Simulation summary

When Ba2OTe (P4/nmm) is measured, the optical gap is 2.93 eV (for light polarised perpendicular to c, at an unstated temperature, by optical absorption, on a thin flake of a single crystal). We ran DD-RSH-CAM with spin-orbit coupling on Ba₂OTe in #129 and found that its calculated E_gap is 2.99 eV.
We ran r²SCAN on Ni₆WV in #123 and found that its formation enthalpy is -0.14 eV atom⁻¹.
When InAg₂BSe₄ in #1 is calculated with r2SCAN+rVV10, the mass density is 5.97 g/cc and the cohesion energy is 3.57 eV atom⁻¹.
When ScMn₂O₆ in #162 is calculated with r²SCAN, the Λ at κ_cum/κL = 0.5 (r2SCAN phonon BTE, 300 K) is 31.0 nm and the Γ_4ph/Γ_total of heat-carrying phonons at room temperature (r2SCAN, BTE) is 3.0 %.
We ran r2SCAN+rVV10 on BiLuO₃ in #161 and found that its G is 26 GPa and its elastic modulus (E) is 72 GPa.
When Zn3WN4 in Pmn21 is calculated with r2SCAN+D4, the formation enthalpy is -0.46 eV atom⁻¹.
When Co₆FeTi₅ in #71 is calculated with r²SCAN, the formation enthalpy is -0.36 eV atom⁻¹.
When LaPaS4 in R-3m is calculated with derived from AMSET without the carriers' screening of phonons (r2SCAN's bands fitted to HSE06's, with spin-orbit coupling), and from the phonons' Boltzmann equation (r2SCAN), the p-type zT_max at 900 K with κ_lat extrapolated from 300 K is 0.61.
When Al₂Co₂Si in #164 is calculated with r²SCAN, the bulk modulus B is 175 GPa.
When Re₅Ta₄Hf in #123 is calculated with r²SCAN, the mass density is 18.55 g/cc, the formation energy ΔEcp relative to the most competing phases is 3 meV/atom, the cohesion energy is 8.08 eV atom⁻¹ and the density of states at the Fermi level is 0.52 per eV per atom.
We ran r²SCAN on the (100) surface plane of Sn₄RhNi in #123 (non-spin-polarized) and found that its WF is 4.47 eV.
When TiTlSbO₆ in #149 is calculated with r²SCAN, the calculated E_gap is 2.03 eV.